Computed values

Calculations on CdHgZn2Se2Te2 (Pmm2) (1 + 1 superlattice) with Stillinger-Weber (force field) yield an average volume per atom of 28 A^3/atom. Calculations on Al$_2$AsP (P$\bar{4}$m2, #115) with PBE yield an average volume per atom of 22 A^3/atom. With PBE, we obtain for InAlP$_2$ (P$\bar{4}$m2, #115) an average volume per atom of 23 A^3/atom. Calculations on PdIrCo$_2$Si$_4$ (Pm, #6) (1:1 superlattice) with PET-OMat-S (machine-learned potential) yield an average volume per atom of 13 A^3/atom. With PBE, we obtain for FeCo$_2$ (P$\bar{6}$m2, #187) an average volume per atom of 11 A^3/atom. Calculations on Pb2HfZrO6 (P4mm) (1 + 1 superlattice) with PBEsol yield an average volume per atom of 14 A^3/atom. With PET-OMat-S (machine-learned potential), we obtain for Pb3CdSe2S2 (R3m) (2 + 2 superlattice) an average volume per atom of 27 A^3/atom. Calculations on Mg$_2$AuAgZn$_2$ (P$\bar{6}$m2, #187) with PBE yield an average volume per atom of 18 A^3/atom. With PET-OMAD-S (machine-learned potential), we obtain for HgPbMg$_2$Se$_4$ (P3m1, #156) (1:1 superlattice) an average volume per atom of 30 A^3/atom. With PBEsol, we obtain for TaSnS$_2$ (P6$_3$/mmc, #194) an average volume per atom of 20 A^3/atom. When it is measured, the volume is 20.49 Å³/atom (diffraction). Calculations on YLuO$_3$ (P$\bar{3}$m1, #164) (4:4 superlattice) with MACE-MPA-0 (machine-learned potential) yield an average volume per atom of 13 A^3/atom. Calculations on Cu (Fm$\bar{3}$m, #225) with PBE yield an average volume per atom of 12 A^3/atom. When it is measured, the volume is 11.79 Å³/atom (293 K, diffraction). Calculations on Pb$_2$TeSe (P4/nmm, #129) with SevenNet-l3i5 (machine-learned potential) yield an average volume per atom of 33 A^3/atom. Calculations on Y$_2$TaNbO$_8$ (P2, #3) (1:1 superlattice) with MACE-MPA-0 (machine-learned potential) yield an average volume per atom of 13 A^3/atom. Calculations on BaSrTi$_2$O$_6$ (P4/mmm, #123) (1:1 superlattice) with PBEsol yield an average volume per atom of 12 A^3/atom. Calculations on SiMoN2 (P63/mmc) with r²SCAN yield an average volume per atom of 9 A^3/atom. Calculations on α-MnSO$_4$ with PBE+U yield an average volume per atom of 12 A^3/atom. Experimentally, MnSO4 (Cmcm) has a volume of 12.09 Å³/atom (diffraction). With MACE-MPA-0 (machine-learned potential), we obtain for In2AlGaAs4 (Pm) (3 + 3 superlattice) an average volume per atom of 27 A^3/atom. Calculations on Si$_6$GeCSn$_4$ (Pm, #6) (1:1 superlattice) with PBEsol yield an average volume per atom of 22 A^3/atom. Calculations on 4H-Ag (P6$_3$/mmc, #194) with EAM (force field) yield an average volume per atom of 17 A^3/atom. In the lab, it shows a volume of 18.04 Å³/atom (diffraction). Calculations on ScNbO$_4$ (Cmmm, #65) with r²SCAN yield an average volume per atom of 12 A^3/atom. Calculations on FePdNi$_2$ (Pmm2, #25) with MACE-MPA-0 (machine-learned potential) yield an average volume per atom of 12 A^3/atom. With GFN1-xTB (tight binding), we obtain for GaAlAs$_2$ (Pmc2$_1$, #26) an average volume per atom of 23 A^3/atom. Calculations on AgCuPdSn (Pmn2$_1$, #31) with rSCAN yield an average volume per atom of 16 A^3/atom. With PET-MAD-S 1.6 (machine-learned potential), we obtain for Y$_3$SiGeF (P$\bar{4}$m2, #115) (2:2 superlattice) an average volume per atom of 24 A^3/atom. Calculations on Ba$_2$TaSnO$_6$ (Fm$\bar{3}$m, #225) (1:1 superlattice) with PBEsol yield an average volume per atom of 15 A^3/atom. Calculations on MoWO$_6$ (P4mm, #99) (1:1 superlattice) with PET-MAD-S 1.6 (machine-learned potential) yield an average volume per atom of 14 A^3/atom. Calculations on Cd$_2$SeTe (P$\bar{4}$m2, #115) with Stillinger-Weber (force field) yield an average volume per atom of 31 A^3/atom. Calculations on InScGaAlO6 (R3) (1 + 1 superlattice) with PBEsol yield an average volume per atom of 11 A^3/atom. With PET-OMat-S (machine-learned potential), we obtain for HfTiGe$_2$Si$_2$ (P2, #3) (2:2 superlattice) an average volume per atom of 16 A^3/atom. Calculations on A15 Nb$_3$Au with PBE yield an average volume per atom of 18 A^3/atom. In the lab, Nb3Au (Pm-3n) shows a volume of 17.66 Å³/atom (diffraction).